Simulation summary

[RPBE] PtPd₄RuSi₃ in Pm, #6: D(E) averaged from about 0.2 eV below to about 0.2 eV above EF = 0.408 states/eV per atom
[PET-OMat-S (machine-learned potential)] ordered SnS₀.₄Se₀.₆ in R-3m, #166: E_form = -0.4 eV/atom
[SevenNet-l3i5 (machine-learned potential)] SnWO₅ in Pm, #6: lowest ω_opt(Γ) (< 0 if imaginary) = -41.96 cm⁻¹
[DFT-PBEsol] SrBiO₂I in Cmcm, #63, (010)-plane biaxial strain: -0.5%: static dielectric constant = 13
[CHGNet 0.3.0 (machine-learned potential)] YTi4Cu3O12 in Im-3, +1.6% uniaxial strain along [111]: atomic volume = 10 A^3/atom
[DFT-PBEsol] AlPO₄ (aluminum phosphate) in I-42m, #121 (remark: doubtful: it includes the strain energy of another functional's geometry): E_form = -2.4 eV/atom; vs lab value: AlPO4 (phase not stated): formation enthalpy = -1733.8 kJ/mol (single crystal, 298 K)
[DFT-PBE] Co₂AgAl₃ in Cm, #8: shortest bond length from Ag to its first coordination sphere = 2.526 Å, longest Ag–neighbour distance in the first coordination sphere = 3.061 Å
[DFT-PBE] TaW₃Mo₃ in Cm, #8, (001)-plane biaxial strain: +1%: atomic volume = 16 A^3/atom
[HSE06@PBE] SnSb₂Te₄, 2D slab, +1% equibiaxial in-plane strain: IP = 4.9 eV
[DFT-PBEsol] GaB3SbAs3 in R3m, Cm order with 50% unlike pairs: energy difference ΔE with respect to the R3m ordered configuration = -0.001 meV per atom
[HSE06@PBE] zincblende boron phosphide: calculated energy band gap = 2.0 eV; vs lab value: band gap = 2.1 eV
[BLYP] tetragonal SrZrO3 in I4/mcm, +1.6% uniaxial strain along [001]: atomic volume = 15 A^3/atom; vs lab value: unstrained SrZrO3 (Pnma): volume = 13.79 Å³/atom (diffraction)